DFT results

According to DFT (r2SCAN), trigonal In3NP2 (P3m1) (-1.6% isotropic strain within the (0001) plane) has an E_strain of 5.951 meV/atom and an avg. in-plane stress (+ = tension) of -2.610 GPa.
According to DFT (r2SCAN), rhombohedral SnSi8C (R3m) (uniaxial [11-20] strain of -1.6%) has an average lateral strain of 0.390 %.
At the DFT-PBEsol level, trigonal Pb3Cd3SSe5 (P3m1) shows a directionally averaged hole effective mass (harmonic mean) of 0.955 m_e.
According to SOGGA, NbMn3Ga2C2 (P3m1) (no spin) has an electronic density of states near the Fermi level (within about 0.4 eV) of 1.026 states/eV per atom.
At the HSE06+D3(BJ) level, Cu4Ga4Se7Te (P3m1) shows a calculated bandgap energy of 0.00 eV.
According to DFT (LDA), Sc2Ru3Co (R-3m) has an electronic density of states near the Fermi level (within about 0.2 eV) of 0.943 states/eV per atom, a GH of 64.23 GPa, a Hill-averaged Young's modulus of 175.2 GPa, a second-order elastic constant C11 of 321.1 GPa, a second-order elastic constant C12 of 200.0 GPa and a second-order elastic constant C13 of 141.4 GPa.
At the PBEsol+D3 level, orthorhombic C3H20N4S10 (Fmm2) (at 0.5 GPa) shows a calculated bandgap energy of 1.60 eV.
According to PBE0, BaSr3Zr4O12 (P-42m) has a calculated direct band gap of 5.882 eV.
According to evGW@r2SCAN, trigonal ordered Mg0.5Cd0.25Zn0.25O (P3m1) (+2.4% isotropic strain within the (0001) plane) has a calculated bandgap energy of 2.95 eV.
At the DFT (r2SCAN) level, tetragonal Cd5OTe4 (I-4m2) shows a lattice constant a of 4.488 Å, a c of 29.94 Å, a ρ_calc of 5.993 g/cc, an avg. NN distance rNN of 2.672 Å, a minimum first-shell coordination distance d_min of Cd of 2.330 Å and a largest Cd–ligand distance in the first coordination shell of 2.821 Å.
At the LAK level, orthorhombic AuSn2Te3 (Immm) shows a calculated bandgap energy of 0.00 eV.
At the DFT-PBEsol level, magnetite (Fe3O4) (Fd-3m) shows a mean atomic volume of 10.1 Å3/atom. In the lab, it shows a volume of 10.57 Å³/atom (293 K, diffraction).
According to DFT-PBEsol, orthorhombic Ti5CrMn6 (Immm) (uniaxial [010] strain of +3%, laterally clamped) has an electronic density of states near the Fermi level (within about 0.4 eV) of 0.984 states/eV per atom, an E_strain of 12.52 meV/atom and an axial stress under uniaxial loading (tensile positive) of 10.57 GPa.
At the hybrid DFT (HSE06) level, beta-cesium lead tribromide (uniaxial [001] strain of -1%) shows a lattice constant a of 8.298 Å, a c of 5.974 Å, a ρ_calc of 4.682 g/cc, an avg. NN distance rNN of 3.148 Å, a minimum first-shell coordination distance d_min of Cs of 3.744 Å and a largest Cs–ligand distance in the first coordination shell of 4.149 Å. Measurements on unstrained CsPbBr3 (orthorhombic, Pnma) find a density of 4.86 g/cm³.
At the DFT (r2SCAN) level, ZrNbPd12Sb2 (I4/mmm) shows a bulk modulus B of 175 GPa.
At the rVV10 level, orthorhombic C2HBr5 (Pnma) (at 1.5 GPa) shows an average electron effective mass of 1.19 m_e.